DFT-HSE06 predicts that In4ScAlAs2N4 (P3m1) has a computed electronic band gap of 0.00 eV.
HSE06+D3(BJ)-ATM gives ordered ZnS₀.₅Se₀.₅(112̄0) (No. 156) (t_film = 9.9 Å) a computed electronic band gap of 3.15 eV.
DFT (LDA) gives a two-dimensional crystal of VSn₂SSe₅ (No. 8) (1 monolayer) a computed electronic band gap of 0.00 eV.
HSEsol predicts that ordered Ge₀.₅Si₀.₅O₂(100) (No. 113) (t_film = 8.6 Å) has a computed electronic band gap of 4.88 eV.
PBE+D3(BJ) predicts that a two-dimensional crystal of ZrSe₃ (No. 11) (1 monolayer) has a computed electronic band gap of 0.28 eV. Experiment gives ZrSe3 (P21/m) an optical gap of 1.1 eV (for indirect transitions, at room temperature, from a Tauc plot of absorption, on a single crystal).
vdW-DF-C09 gives Fe₂O₃ (No. 167) a computed electronic band gap of 0.00 eV. Measurements on Fe2O3 (hematite, R-3c) find a band gap of 2.2 eV.
PW91 gives the (010) surface of In3PAsSb (Imm2) (6.5 Å film) (remark: doubtful: the gap is so narrow that the bands may be crossed or inverted) a computed electronic band gap of 0.14 eV.
HSE06+D3(BJ) gives Be₂BiI (No. 156) (remark: doubtful: the cells may differ in a second way, such as a distortion that only some of them made, so their differences needn't come from the stated change) a computed electronic band gap of 0.37 eV.
DFT-PBE predicts that B1 MnO (remark: not the ground state) has a computed electronic band gap of 0.00 eV. As measured, it has a band gap of 3.6 eV.
DFT-PBEsol gives ordered ZnSe₀.₈Te₀.₂(112̄0) (No. 160) (t_film = 8.0 Å) a computed electronic band gap of 2.16 eV.
SCC-DFTB+LJ (tight binding) gives a two-dimensional crystal of C (No. 69) (4 monolayers) a computed electronic band gap of 0.00 eV. As measured, C (graphene, P6/mmm) has a band gap of 0.26 eV (film, epitaxial monolayer on SiC, substrate-induced gap).
HSE06@PBE predicts that LiNbS₃ (No. 161) has a computed electronic band gap of 1.76 eV.
HSE06@PBE gives AgAlO2 (Pna21) a computed electronic band gap of 2.34 eV. As measured, it has a band gap of 2.95 eV (orthorhombic β).
HSE06@PBE predicts that ordered InAl₀.₅Ga₀.₅S₃ (No. 146) has a computed electronic band gap of 1.89 eV.
HSE06@PBE gives the (10-10) surface of Ga3AlIn2N6 (P31m) (9.9 Å film) a computed electronic band gap of 2.38 eV.
PBE0@PBE gives ordered Ge₁.₅Sn₁.₅N₄ (No. 6) a computed electronic band gap of 2.44 eV.
DFT-PBE gives ordered PbSn₀.₅Ge₀.₅Cl₄ (No. 6) a computed electronic band gap of 2.89 eV.
DFT-r2SCAN predicts that Li₂AuGa(110) (No. 216) (t_film = 10.9 Å) has a computed electronic band gap of 0.00 eV.
DFT-PBEsol predicts that the (11-20) surface of Ga3PAsSb (P3m1) (8.1 Å film) has a computed electronic band gap of 0.80 eV.
DFT-PBE predicts that TiSnO₄(100) (No. 119) (t_film = 3.8 Å) has a computed electronic band gap of 2.84 eV.
DFT-PBE predicts that AlBN₂(112̄0) (No. 156) (t_film = 8.6 Å) has a computed electronic band gap of 2.73 eV.
DFT-PBE gives MgGeO₃ (No. 12) a computed electronic band gap of 2.71 eV. In the lab, MgGeO3 (Pbca) shows an optical gap of 5.68 eV (polycrystal, 295 K, diffuse reflectance).
HSE06@PBE gives ordered Ge₀.₂₅Si₀.₇₅(112̄0) (No. 160) (H-passivated thin film, t = 5.8 Å) a computed electronic band gap of 2.14 eV.
HSE06@PBE gives MgSnZn₂O₄ (No. 1) a computed electronic band gap of 1.93 eV.
DFT-r2SCAN predicts that Ta₃Ge₅Si(001) (No. 5) (t_film = 20.1 Å) has a computed electronic band gap of 0.00 eV.
PBE0 gives YAl₃O₆ (No. 146) a computed electronic band gap of 7.79 eV.
DFT-PBEsol predicts that D019 Ti3In (P63/mmc) has a computed electronic band gap of 0.00 eV.
DFT-PBEsol gives the (001) surface of In2O3 (C2/m) (19.8 Å film) a computed electronic band gap of 0.74 eV. In the lab, bulk In2O3 (bixbyite, Ia-3) shows a band gap of 2.9 eV.
HSE06@PBE gives ordered MgIn₀.₅Ga₁.₅O₄ (No. 166) a computed electronic band gap of 4.29 eV.
DFT-PBE gives Ti₂IrCo₂Al(010) (No. 38) (t_film = 7.5 Å) a computed electronic band gap of 0.00 eV.
DFT-HSE06 gives the (11-20) surface of ScAlN2 (P3m1) (10.0 Å film) a computed electronic band gap of 3.20 eV.
HSEsol predicts that GaAlNP(112̄0) (No. 156) (t_film = 8.7 Å) has a computed electronic band gap of 1.59 eV.